Formula  Space group  Case  Theory  Remark  Result  expt.
VWSe<sub>4</sub>  -  2D form, using the MoWSe<sub>4</sub> cell parameters  DFT (LDA)  -  density of states within about 0.2 eV of the Fermi level 0.645 states/eV per atom; largest spin moment on one atom 0.000 μB  -
Ce2MnN2Cl2  I4/mmm  +3% uniaxial strain along [001]  DFT-PBEsol  doubtful  largest spin moment on one atom 0.509 μB  -
LaNiAl<sub>2</sub>  #65  -0.75% (001) biaxial strain  SevenNet-l3i5 (machine-learned potential)  -  energy relative to the unstrained cell 0.893 meV/atom; mean in-plane stress, positive in tension -0.935 GPa  -
BaFe<sub>2</sub>P<sub>2</sub>I<sub>2</sub>  #71  -0.5% [100] uniaxial strain  DFT-PBEsol  doubtful  density of states within about 0.2 eV of the Fermi level 0.376 states/eV per atom; spin polarisation near the Fermi level 1.43 %  -
RuCoAgAl  #216  -  DFT-PBEsol  -  volume 13.6 Å³ per atom  -
Co<sub>3</sub>Pt<sub>2</sub>Cu<sub>3</sub>  #99  -3% equibiaxial strain in (001), other strain components zero  DFT (LDA)  -  magnetic moment 0.64 μB per atom  -
soda niter (NaNO<sub>3</sub>)  -  +1.2% (0001) biaxial strain  HSE06@PBE  -  computed smallest direct gap 5.451 eV  -
Zr<sub>2</sub>InB  #194  -  DFT (LDA)  -  density of states within about 0.2 eV of the Fermi level 0.733 states/eV per atom  -
8H-zinc(II) sulfide  -  -2% (0001) biaxial strain  DFT-PBEsol  -  strain normal to the (0001) plane 1.327 %  -
iridium  -  -  DFT-PBEsol  -  bulk modulus 390 GPa  bulk modulus = 370 GPa (polycrystal, 298 K)
2H-GaAgO<sub>2</sub>  -  -  DFT-r2SCAN  -  volume 12.0 Å³ per atom  GaAgO2 (Pna21): volume = 13.59 Å³/atom (293 K, diffraction)
NiSi2  I4/mmm  -  DFT-r2SCAN  -  density of states at the Fermi level 0.467 states/eV per atom; mean Fermi velocity 7.163 10⁵ m/s; energy relative to the fluorite structure 452.1 meV/atom  -
Li<sub>5</sub>MoNAs<sub>2</sub>  #123  -  TPSS  -  density of states within about 0.2 eV of the Fermi level 0.396 states/eV per atom  -
Ga<sub>2</sub>PAs  #5  -  DFT-PBE  without LO-TO splitting  highest zone-center phonon 344 cm⁻¹  -
Cr2VAs2I2  C2/m  -  DFT-PBEsol  -  density of states within about 0.2 eV of the Fermi level 0.402 states/eV per atom; spin polarisation near the Fermi level 45.45 %; largest spin moment on one atom 2.925 μB  -
La<sub>2</sub>Co<sub>2</sub>O<sub>3</sub>Se<sub>2</sub>  #139  ferromagnetic  DFT (LDA)  -  density of states within about 0.2 eV of the Fermi level 0.734 states/eV per atom; spin polarisation near the Fermi level -18.95 %; largest spin moment on one atom 1.943 μB  La2Co2O3Se2 (I4/mmm): ordered moment = 3.5 μB (for Co, at 10 K, by neutron diffraction, on a powder)
hafnium dioxide  #29  +1.2% (001) biaxial strain  SevenNet-l3i5 (machine-learned potential)  -  volume 11.5 Å³ per atom  unstrained HfO2 (P21/c): volume = 11.53 Å³/atom (diffraction)
wurtzite aluminium antimonide  -  -  DFT-HSE06  -  computed smallest direct gap 1.487 eV  AlSb (F-43m): smallest direct gap = 2.22 eV (300 K, optical)
Y<sub>2</sub>TaAsO<sub>8</sub>  #8  -2% (100) biaxial strain  DFT-PBE  -  volume 12.2 Å³ per atom  -
Hg<sub>3</sub>NiO<sub>4</sub>  #186  -  PBE+U  -  magnetic moment 0.00 μB per atom  -
MgZnSnO<sub>4</sub>  #74  +2.4% equibiaxial strain in (001), other strain components zero  DFT-PBEsol  -  energy relative to the unstrained cell 12.41 meV/atom; mean in-plane stress, positive in tension 7.277 GPa  -
Ta<sub>2</sub>Nb<sub>4</sub>C<sub>3</sub>  #164  -  DFT-r2SCAN  -  volume 14.1 Å³ per atom  -
CaIn<sub>2</sub>  #194  -  SevenNet-l3i5 (machine-learned potential)  -  volume 27.9 Å³ per atom  -
WMo<sub>3</sub>Se<sub>2</sub>Te<sub>6</sub>  #156  -  DFT-PBE  -  computed band gap 0.38 eV  -